Simulation summary

Q: What does hybrid DFT (HSE06) give for hexagonal ordered PbSe0.5Te0.5 in P-6m2?
A: The cell volume per atom is 39.6 Å³/atom.

Task: estimate the hybrid DFT (HSE06) result for monoclinic NiCu5 in C2/m.
Answer: cell volume per atom 11.7 Å³/atom

Task: estimate the MS-PBEl result for cubic NaPd2 in Fd-3m.
Answer: cell volume per atom 17.8 Å³/atom

Task: estimate the hybrid DFT (HSE06) result for hexagonal Ba2SrZr3O9 in P63/mmc.
Answer: cell volume per atom 15.1 Å³/atom

Q: What does DFT (r2SCAN) give for HfMnPtRh in F-43m?
A: The cell volume per atom is 16.2 Å³/atom.

Q: What does r²SCAN+rVV10 give for hexagonal SnMgSeTe in P63mc?
A: The cell volume per atom is 31.2 Å³/atom.

Q: What does DFT (r2SCAN) give for wurtzite BeS in P63mc (-0.75% biaxial strain in the (11-20) plane)?
A: The cell volume per atom is 14.3 Å³/atom.

Task: estimate the DFT (r2SCAN) result for trigonal ordered In0.5Al0.5P0.5As0.5 in P3m1 (-1.5% uniaxial strain parallel to [1-100]).
Answer: cell volume per atom 24.1 Å³/atom

Q: What does DFT (PBEsol) give for rhombohedral In2S3 in R-3c?
A: The cell volume per atom is 22.0 Å³/atom.
In the lab, it shows a volume of 21.83 Å³/atom (diffraction).

Task: estimate the PET-OMat-S+D3(BJ) (machine-learned potential) result for monoclinic InAl2S3 in C2/m.
Answer: cell volume per atom 23.3 Å³/atom

Task: estimate the hybrid DFT (HSE06) result for orthorhombic MgZr3Pt2CuAl2 in Amm2.
Answer: cell volume per atom 17.7 Å³/atom

Task: estimate the DFT (PBEsol) result for cubic TiSeTe in F-43m.
Answer: cell volume per atom 24.0 Å³/atom